Relaxed structures from a DFT study of Sn on C's site in SiC (F-43m)

They can include metastable forms, forms that only their symmetry keeps from distorting, and reference structures, such as a clean host or a free molecule. Many lattices were held, and may come from another functional.

A supercell with the defect (31 C, 32 Si and 1 Sn atoms, charge +3, net moment 3 μB), relaxed in r2SCAN:
64
Lattice="0 8.7081 0 -8.7081 0 0 0 0 8.7081" pbc="T T T"
Sn -7.62 1.089 1.089
C -3.266 1.09 1.089
C -5.395 3.315 1.1
C -1.137 3.315 1.077
C -7.62 5.444 1.089
C -3.266 5.444 1.089
C -5.394 7.572 1.077
C -1.137 7.573 1.1
Si -2.202 0 2.179
Si -4.329 2.179 2.179
Si -6.53 4.38 2.179
Si -2.215 4.393 2.193
Si -4.316 6.494 2.193
Si -0.001 6.507 2.179
Si -0.276 2.454 2.453
Si -6.255 8.433 2.454
C -5.394 1.101 3.314
C -1.137 1.078 3.314
C -7.608 3.315 3.314
C -3.267 3.271 3.271
C -5.438 5.442 3.271
C -1.093 5.445 3.271
C -7.631 7.572 3.314
C -3.264 7.616 3.271
Si -0.001 0 4.379
Si -6.53 2.179 4.379
Si -2.215 2.194 4.392
Si -4.35 4.359 4.359
Si -0.016 4.393 4.392
Si -6.515 6.494 4.393
Si -2.182 6.528 4.359
Si -4.316 8.693 4.393
C -7.62 1.09 5.443
C -3.266 1.09 5.443
C -5.438 3.271 5.441
C -1.093 3.271 5.445
C -7.62 5.444 5.443
C -3.266 5.444 5.443
C -5.438 7.616 5.445
C -1.093 7.616 5.441
Si -6.53 0 6.506
Si -4.316 2.194 6.493
Si -0.001 2.179 6.506
Si -6.515 4.393 6.493
Si -2.182 4.359 6.527
Si -4.35 6.528 6.527
Si -0.016 6.494 6.493
Si -2.215 8.693 6.493
C -5.395 1.078 7.572
C -1.137 1.101 7.572
C -7.631 3.315 7.572
C -3.264 3.271 7.615
C -5.438 5.445 7.615
C -1.093 5.442 7.615
C -7.608 7.573 7.572
C -3.267 7.616 7.615
Si -6.255 2.454 8.433
Si -0.276 8.433 8.432
Si -4.329 0 8.707
Si -2.202 2.179 8.707
Si -4.316 4.393 8.693
Si -0.001 4.38 8.707
Si -6.53 6.507 8.707
Si -2.215 6.494 8.693

A supercell with the defect (107 C, 108 Si and 1 Sn atoms, charge +3, net moment 3 μB), relaxed in r2SCAN:
216
Lattice="0 13.0622 0 -13.0622 0 0 0 0 13.0622" pbc="T T T"
Sn -11.974 1.089 1.089
C -7.612 1.088 1.089
C -3.274 1.089 1.089
C -9.742 3.32 1.098
C -5.443 3.27 1.089
C -1.146 3.324 1.079
C -11.974 5.451 1.089
C -7.597 5.466 1.095
C -3.29 5.466 1.082
C -9.793 7.62 1.089
C -5.443 7.619 1.088
C -1.093 7.62 1.089
C -11.974 9.789 1.089
C -7.596 9.773 1.082
C -3.289 9.773 1.095
C -9.739 11.916 1.079
C -1.145 11.918 1.097
C -5.443 11.97 1.089
Si -8.668 2.18 2.181
Si -4.365 2.182 2.182
Si -10.882 4.395 2.181
Si -6.522 4.363 2.182
Si -2.239 4.415 2.194
Si -8.7 6.541 2.182
Si -4.367 6.544 2.185
Si -0.005 6.543 2.182
Si -10.881 8.697 2.182
Si -6.519 8.696 2.185
Si -2.185 8.699 2.182
Si -8.647 10.824 2.194
Si -0.004 10.846 2.181
Si -4.363 10.877 2.182
Si -6.52 13.058 2.182
Si -2.216 13.059 2.181
Si -0.279 2.458 2.456
Si -10.604 12.783 2.456
C -9.739 1.098 3.323
C -5.443 1.089 3.27
C -1.145 1.08 3.322
C -11.965 3.324 3.323
C -7.613 3.271 3.271
C -3.277 3.273 3.274
C -9.792 5.45 3.271
C -5.444 5.448 3.27
C -1.097 5.454 3.274
C -11.974 7.62 3.27
C -7.615 7.619 3.27
C -3.271 7.62 3.27
C -9.79 9.786 3.274
C -5.442 9.792 3.27
C -1.094 9.79 3.271
C -11.982 11.918 3.322
C -7.609 11.966 3.274
C -3.273 11.969 3.271
Si -10.882 2.181 4.395
Si -6.522 2.183 4.362
Si -2.238 2.192 4.415
Si -8.703 4.36 4.36
Si -4.366 4.367 4.367
Si -0.017 4.415 4.416
Si -10.88 6.541 4.362
Si -6.53 6.533 4.361
Si -2.19 6.543 4.367
Si -8.696 8.697 4.367
Si -4.356 8.707 4.361
Si -0.005 8.699 4.362
Si -10.871 10.825 4.415
Si -6.519 10.873 4.367
Si -2.183 10.88 4.36
Si -8.647 13.045 4.416
Si -4.363 13.058 4.362
Si -0.004 13.059 4.393
C -5.443 3.27 5.448
C -7.619 5.444 5.445
C -3.27 5.447 5.447
C -9.793 7.619 5.448
C -5.443 7.62 5.445
C -1.093 7.62 5.448
C -7.616 9.793 5.447
C -3.267 9.795 5.444
C -5.442 11.969 5.448
C -1.094 11.969 5.45
C -11.974 1.089 5.451
C -7.596 1.096 5.467
C -3.289 1.082 5.466
C -9.792 3.271 5.45
C -1.097 3.273 5.454
C -11.967 5.466 5.467
C -11.981 9.773 5.466
C -9.79 11.966 5.454
Si -8.7 2.183 6.541
Si -4.366 2.183 6.543
Si -0.005 2.182 6.542
Si -10.88 4.362 6.541
Si -6.53 4.361 6.533
Si -2.19 4.367 6.543
Si -8.702 6.533 6.533
Si -4.358 6.535 6.535
Si -0.007 6.544 6.544
Si -10.88 8.696 6.543
Si -6.528 8.704 6.535
Si -2.184 8.707 6.533
Si -8.696 10.872 6.543
Si -4.356 10.878 6.533
Si -0.005 10.877 6.54
Si -10.881 13.058 6.542
Si -6.519 13.055 6.544
Si -2.185 13.058 6.54
C -9.793 1.089 7.62
C -5.443 1.09 7.62
C -1.093 1.089 7.62
C -11.974 3.27 7.62
C -7.615 3.27 7.62
C -3.271 3.27 7.62
C -9.793 5.447 7.62
C -5.443 5.445 7.62
C -1.093 5.448 7.621
C -11.973 7.619 7.62
C -7.618 7.62 7.62
C -3.268 7.62 7.62
C -9.793 9.791 7.62
C -5.443 9.794 7.62
C -1.093 9.792 7.619
C -11.974 11.97 7.62
C -7.615 11.969 7.621
C -3.271 11.969 7.619
Si -10.881 2.182 8.697
Si -6.519 2.183 8.696
Si -2.185 2.183 8.699
Si -8.696 4.367 8.697
Si -4.356 4.361 8.707
Si -0.005 4.363 8.699
Si -10.88 6.543 8.696
Si -6.528 6.535 8.705
Si -2.184 6.533 8.707
Si -8.702 8.707 8.707
Si -4.358 8.704 8.705
Si -0.008 8.696 8.696
Si -10.88 10.878 8.699
Si -6.53 10.878 8.707
Si -2.19 10.873 8.696
Si -8.7 13.058 8.699
Si -4.367 13.055 8.696
Si -0.005 13.058 8.697
C -11.974 1.088 9.789
C -7.597 1.082 9.774
C -3.29 1.096 9.773
C -9.79 3.273 9.787
C -5.443 3.27 9.792
C -1.094 3.271 9.79
C -7.616 5.446 9.793
C -3.268 5.444 9.796
C -11.98 5.466 9.774
C -9.793 7.62 9.792
C -5.443 7.62 9.795
C -1.093 7.619 9.792
C -11.967 9.773 9.773
C -7.619 9.795 9.796
C -3.27 9.793 9.793
C -9.792 11.969 9.79
C -5.444 11.969 9.792
C -1.097 11.966 9.786
Si -8.648 2.193 10.825
Si -0.004 2.18 10.845
Si -10.87 4.415 10.825
Si -0.017 10.824 10.824
Si -2.239 13.045 10.824
Si -10.882 13.059 10.845
Si -4.364 2.183 10.877
Si -6.52 4.367 10.873
Si -2.183 4.36 10.88
Si -8.696 6.543 10.873
Si -4.356 6.533 10.879
Si -0.005 6.541 10.877
Si -10.88 8.699 10.877
Si -6.53 8.707 10.879
Si -2.19 8.696 10.873
Si -8.703 10.88 10.88
Si -4.366 10.872 10.873
Si -6.522 13.058 10.877
C -9.742 1.079 11.919
C -1.146 1.098 11.916
C -11.984 3.32 11.919
C -11.965 11.916 11.916
C -5.443 1.089 11.97
C -7.61 3.273 11.967
C -3.273 3.271 11.969
C -5.443 5.447 11.97
C -1.094 5.45 11.969
C -9.79 5.453 11.967
C -11.974 7.62 11.97
C -7.615 7.62 11.97
C -3.271 7.619 11.97
C -9.792 9.789 11.969
C -5.443 9.791 11.97
C -1.097 9.786 11.967
C -7.613 11.969 11.969
C -3.277 11.966 11.967
Si -10.602 2.461 12.779
Si -0.279 12.784 12.782
Si -8.648 4.415 13.047
Si -2.238 10.825 13.048
Si -6.52 2.182 13.058
Si -2.218 2.181 13.059
Si -4.364 4.362 13.057
Si -0.004 4.395 13.059
Si -10.881 6.543 13.058
Si -6.519 6.543 13.057
Si -2.185 6.541 13.057
Si -8.7 8.699 13.057
Si -4.366 8.696 13.057
Si -0.005 8.697 13.058
Si -10.882 10.845 13.059
Si -6.522 10.878 13.057
Si -8.668 13.059 13.059
Si -4.365 13.058 13.058

A supercell with the defect (31 C, 32 Si and 1 Sn atoms, charge +3, net moment 3 μB), relaxed in HSE06 with r2SCAN's correction to the forces for the k-mesh:
64
Lattice="0 8.6873 0 -8.6873 0 0 0 0 8.6873" pbc="T T T"
Si -4.319 0 -0.001
Si -2.197 2.174 -0.001
Si -0.001 4.37 -0.001
Si -6.515 6.492 -0.001
Sn -7.602 1.086 1.088
C -3.26 1.085 1.088
C -5.384 3.305 1.1
C -1.135 3.304 1.076
C -7.604 5.429 1.088
C -3.26 5.429 1.088
C -5.385 7.554 1.076
C -1.136 7.553 1.1
Si -2.197 0 2.173
Si -4.319 2.174 2.173
Si -6.515 4.37 2.173
Si -2.21 4.383 2.187
Si -4.306 6.478 2.187
Si -0.001 6.492 2.173
Si -0.282 2.455 2.454
Si -6.234 8.406 2.454
C -5.385 1.098 3.307
C -1.136 1.073 3.308
C -7.591 3.304 3.307
C -3.261 3.262 3.264
C -5.427 5.428 3.264
C -1.092 5.43 3.264
C -7.616 7.553 3.308
C -3.259 7.596 3.264
Si -4.339 4.35 4.348
Si -2.177 6.512 4.348
Si -0.001 0 4.369
Si -6.515 2.174 4.368
Si -2.211 2.188 4.382
Si -0.015 4.383 4.382
Si -6.501 6.478 4.383
Si -4.306 8.674 4.382
C -7.604 1.085 5.432
C -3.26 1.085 5.432
C -5.427 3.262 5.43
C -1.092 3.262 5.433
C -7.604 5.429 5.432
C -3.26 5.429 5.432
C -5.427 7.596 5.433
C -1.092 7.596 5.431
Si -6.515 0 6.491
Si -4.305 2.188 6.477
Si -0.001 2.174 6.491
Si -2.176 4.35 6.511
Si -6.501 4.384 6.477
Si -4.339 6.512 6.511
Si -0.015 6.479 6.477
Si -2.21 8.674 6.477
C -5.384 1.073 7.555
C -1.135 1.098 7.557
C -7.616 3.305 7.555
C -3.259 3.262 7.599
C -5.427 5.43 7.599
C -1.092 5.428 7.599
C -7.591 7.554 7.557
C -3.261 7.596 7.599
Si -6.233 2.456 8.405
Si -0.282 8.407 8.406
Si -4.305 4.384 8.672
Si -2.211 6.478 8.673

A supercell with the defect (31 C, 32 Si and 1 Sn atoms, charge +3, net moment 3 μB), relaxed in PBEsol with r2SCAN's correction to the forces for the k-mesh:
64
Lattice="0 8.7165 0 -8.7165 0 0 0 0 8.7165" pbc="T T T"
Si -4.334 0 -0.001
Si -2.203 2.181 -0.001
Si -0.001 4.384 -0.001
Sn -7.629 1.089 1.092
C -3.271 1.089 1.092
C -5.401 3.317 1.107
C -1.141 3.318 1.077
C -7.629 5.448 1.092
C -3.271 5.447 1.091
C -5.4 7.577 1.077
C -1.141 7.578 1.107
Si -2.204 0 2.18
Si -4.334 2.181 2.18
Si -6.537 4.384 2.18
Si -2.217 4.398 2.195
Si -4.32 6.501 2.195
Si -0.001 6.514 2.18
Si -0.282 2.462 2.461
Si -6.256 8.436 2.461
C -5.4 1.104 3.32
C -1.141 1.073 3.32
C -7.614 3.318 3.32
C -3.272 3.273 3.275
C -5.445 5.447 3.275
C -1.096 5.448 3.275
C -7.645 7.577 3.32
C -3.27 7.622 3.275
Si -0.001 0 4.383
Si -6.537 2.181 4.383
Si -2.217 2.197 4.396
Si -4.354 4.364 4.363
Si -0.016 4.398 4.396
Si -6.522 6.501 4.396
Si -2.184 6.534 4.363
Si -4.32 8.702 4.396
C -7.629 1.089 5.45
C -5.446 3.272 5.449
C -7.629 5.447 5.45
C -3.271 5.447 5.45
C -1.096 7.622 5.449
C -3.271 1.09 5.45
C -1.096 3.273 5.451
C -5.445 7.622 5.451
Si -6.537 0 6.513
Si -4.321 2.197 6.5
Si -0.001 2.181 6.513
Si -6.521 4.397 6.5
Si -2.184 4.364 6.533
Si -4.354 6.534 6.533
Si -0.016 6.501 6.5
Si -2.217 8.702 6.499
C -5.401 1.074 7.58
C -1.141 1.104 7.579
C -7.644 3.317 7.58
C -3.27 3.272 7.625
C -5.446 5.448 7.625
C -1.096 5.447 7.624
C -7.614 7.577 7.579
C -3.272 7.622 7.624
Si -6.257 2.461 8.436
Si -0.281 8.437 8.435
Si -4.321 4.397 8.7
Si -6.537 6.515 8.716
Si -2.217 6.501 8.701
